Task: estimate the DFT (PBE) result for B2Fe5Si [I4/mcm] (+1.5% uniaxial strain along [001]).
Answer: length of lattice vector a 5.505 angstrom, unit cell dimension c 10.49 angstrom, crystal density 6.874 g cm⁻³, average nearest-neighbor distance 2.108 angstrom, shortest bond length from Fe to its first coordination sphere 2.151 angstrom and longest Fe bond length in the first coordination shell 2.622 angstrom
When unstrained B2Fe5Si (tetragonal Cr5B3-type, I4/mcm) is measured, a = 5.556, c = 10.348 Å (X-ray powder diffraction).

Task: estimate the Stillinger-Weber (force field) result for ordered ZnS0.5Se0.5 [P3m1] (+3% biaxial strain in the (0001) plane).
Answer: strain-induced change in total energy 15.70 meV/atom and avg. in-plane stress (+ = tension) 3.893 GPa

Task: estimate the HSE06@PBE result for an isolated sheet of gallium telluride.
Answer: ionization energy 5.66 eV

Task: estimate the SevenNet-l3i5 (machine-learned potential) result for ordered InP0.5Sb0.5 [P3m1].
Answer: elastic tensor component C44 16.43 GPa, Poisson's ratio from the Hill-averaged bulk and shear moduli 0.312, empirically predicted hardness H_V 2.797 GPa, longitudinal sound velocity v_l (polycrystalline) 3.674 km s⁻¹, speed of sound (shear waves, polycrystal) 1.921 km s⁻¹ and θ_D from elastic constants 202.3 K

Q: What does DFT (PBEsol) give for manganese antimonide [P6_3/mmc] (started as Pnma)?
A: The net magnetization is 1.44 μ_B/atom.
Measurements on it find a saturation moment per atom of 1.75 μB.

Task: estimate the DFT (PBE) result for 3C-aluminum nitride (+0.8% biaxial strain in the (001) plane).
Answer: strain-induced change in total energy 1.135 meV/atom and avg. in-plane stress (+ = tension) 2.107 GPa

Task: estimate the EAM (force field) result for Co3PdPt2 [P4/mmm].
Answer: atomic volume 13.0 Å³ per atom

Task: estimate the CHGNet 0.3.0 (machine-learned potential) result for cubic Laves phase NaPt2.
Answer: lowest ω_opt(Γ) (< 0 if imaginary) 56.92 1/cm

Q: What does PBE+U give for Sr2PbTiO6 [P4/mmm]?
A: The theoretical electronic band gap is 0.36 eV.

Task: estimate the DFT (PBEsol) result for Ir2Ni2SiGe3 [Pm] (+3% biaxial strain in the (001) plane, other dimensions held).
Answer: N(E) within ~0.2 eV of E_F 0.318 states/eV per atom, strain-induced change in total energy 30.29 meV/atom and avg. in-plane stress (+ = tension) 10.93 GPa

Q: What does PET-OMat-S (machine-learned potential) give for ordered Hg0.5Zn0.5Te [P3m1]?
A: The atomic volume is 33.1 Å³ per atom.

Q: What does PET-OMat-S+D3(BJ) (machine-learned potential) give for Cl4Cs3La3Si2 [Cc]?
A: The lowest ω_opt(Γ) (< 0 if imaginary) is 23.33 1/cm.

Task: estimate the GFN1-xTB (tight binding) result for bcc niobium.
Answer: atomic volume 19.1 Å³ per atom
In experiments on Nb (Im-3m), the volume is 17.98 Å³/atom (diffraction).

Q: What does DFT (PBEsol) give for tin nitride [I-43d] (remark: doubtful)?
A: The directional harmonic mean hole mass ⟨1/m_h*⟩⁻¹ is 0.862 mₑ.

Task: estimate the HSE06 hybrid DFT result for MnTe2Zn [P-3m1] (remark: not the ground state).
Answer: maximum spin magnetic moment on a single atom 4.407 μ_B

Q: What does PW91 give for NiPdSi2 [Pmn2_1] (+3.6% shear strain between [001] and [100])?
A: The N(E) within ~0.2 eV of E_F is 0.312 states/eV per atom.

Task: estimate the PW91 result for zirconium germanate [P-4m2] (remark: doubtful).
Answer: directional harmonic mean hole mass ⟨1/m_h*⟩⁻¹ 1.609 mₑ

Task: estimate the PET-OMat-S (machine-learned potential) result for NiPd2PtSi2 [P-4m2] (-1.5% biaxial strain in the (100) plane).
Answer: strain-induced change in total energy 4.669 meV/atom and avg. in-plane stress (+ = tension) -3.430 GPa

Q: What does r2SCAN+D3(BJ) give for antimony trisulfide [Pnma]?
A: The theoretical electronic band gap is 1.35 eV.
Experimentally, Sb2S3 (Pnma) has a band gap of 1.7 eV (0 K).

Q: What does MACE-MPA-0 (machine-learned potential) give for CoMnPd [P-3m1] (remark: not the ground state)?
A: The atomic volume is 13.5 Å³ per atom.

Task: estimate the WC result for CNNbTa [P4/mmm] (-1.2% biaxial strain in the (100) plane).
Answer: N(E) within ~0.2 eV of E_F 0.403 states/eV per atom and average Fermi velocity 8.456 10⁵ m/s

Q: What does DFT (PBE) give for bilayer strontium ruthenate [I4/mmm] (-1% uniaxial strain along [100])?
A: The unit cell dimension c is 20.50 angstrom, the crystal density is 5.984 g cm⁻³, the average nearest-neighbor distance is 2.130 angstrom, the shortest bond length from Sr to its first coordination sphere is 2.456 angstrom, the longest Sr bond length in the first coordination shell is 2.809 angstrom and the ⟨ε_⊥⟩ is 0.197 %.
In the lab, unstrained Sr3Ru2O7 (I4/mmm) shows a = 3.887, c = 20.732 Å (295 K, powder X-ray diffraction).

Q: What does DFT (PBE) give for ordered Ni2Si0.5Ge0.5O4 [F-43m] (-4.5% biaxial strain in the (001) plane) (remark: doubtful)?
A: The directional harmonic mean hole mass ⟨1/m_h*⟩⁻¹ is 1.467 mₑ.

Task: estimate the DFT (PBEsol) result for ordered Hf0.375Ti0.625Si [Pmm2].
Answer: E_f -0.57 eV/atom